Compound  Symmetry  System  Functional  Theoretical smallest direct gap [eV]  experiment
orthorhombic germanium monoselenide  -  +2% (100) biaxial strain  GLLB-SC  1.810  unstrained GeSe (orthorhombic layered, Pnma): smallest direct gap 1.21 eV (300 K, photoreflectance)
tetragonal strontium titanium tin oxide Sr2TiSnO6  I4/m, tetragonal  +1% strain applied along the [110] axis  HSE03  4.117  -